| compound | symmetry | method | result | experimental value |
|---|---|---|---|---|
| HfTiFeCo | F-43m, no. 216 | r²SCAN | Js 0.22 T; spin polarization of the density of states at the Fermi level 70 % | - |
| MnNi7As2Te2 | I4/mmm, no. 139 | r²SCAN | Js 0.27 T; spin polarization of the density of states at the Fermi level 27 % | - |
| LaCo3P2 | C2/m, no. 12 | r²SCAN | Js 0.032 T; spin polarization of the density of states at the Fermi level -15 % | - |
| InCrSn2Cl8 | P-1 | r²SCAN+U+rVV10 | Js 0.11 T | - |
| LaY3Co8 | R3m, no. 160 | r²SCAN | Js 0.50 T; spin polarization of the density of states at the Fermi level -61 % | - |
| CoSb3(PO4)6 | P1, no. 1 | r²SCAN+U | Js 0.11 T | - |
| Y4InSnO | Cmcm | r²SCAN | Js 0.053 T; spin polarization of the density of states at the Fermi level 70 % | - |
| C14 FeBe2 | P6_3/mmc, no. 194 | r²SCAN | Js 0.96 T; spin polarization of the density of states at the Fermi level 2 % | net moment = 0.647 μB/atom (at 5 K, by magnetisation measurements) |
| V14FeRu | P4/mmm, no. 123 | r²SCAN | Js 0.028 T; spin polarization of the density of states at the Fermi level -7 % | - |
| Mg2Co3Sn | R-3m, no. 166 | r²SCAN | Js 0.61 T; spin polarization of the density of states at the Fermi level 9 % | - |
| Ce3Au6Sn5 | Pmmn | r²SCAN | Js 0.041 T; spin polarization of the density of states at the Fermi level 3 % | - |
| Tl6CoCl8 | R-3m | r²SCAN+U+rVV10 | Js 0.071 T | - |
| LiCaMoF6 | P42nm | r²SCAN+U | Js 0.29 T | - |
| La2Fe2Al | P4/mbm, no. 127 | r²SCAN | Js 0.42 T; spin polarization of the density of states at the Fermi level -3 % | - |
| Mo2Mn4Al3C3 | C2/c | r²SCAN | Js 0.009 T; spin polarization of the density of states at the Fermi level 2 % | - |
| NaPuGe2Br8 | P2/m, no. 10 | r²SCAN+rVV10 | Js 0.16 T | - |
| Mn3FeO8 | P6_3mc, no. 186 | r²SCAN+U | Js 0.38 T | - |
| Rb2Pd4U6S17 | P4/mnc, no. 128 | r²SCAN | Js 0.20 T | - |
| CsMnF4·2H2O | C2/c, no. 15 | r²SCAN+U | Js 0.30 T | - |
| MgPd14Pt | P4/mmm | r²SCAN | Js 0.23 T; spin polarization of the density of states at the Fermi level -49 % | - |
| Li4MnSnW2O12 | P1, no. 1 | r²SCAN+U | Js 0.18 T | - |
| EuYb2SbBr3 | P4/mmm, no. 123 | r²SCAN+rVV10 | Js 0.36 T; spin polarization of the density of states at the Fermi level 65 % | - |
| Na3Mn2ThSe6 | C2/m, no. 12 | r²SCAN | Js 0.36 T; spin polarization of the density of states at the Fermi level 100 % | - |
| Ti5Ta4Nb2 | P-1, no. 2 | r²SCAN | Js 0.037 T; spin polarization of the density of states at the Fermi level 3 % | - |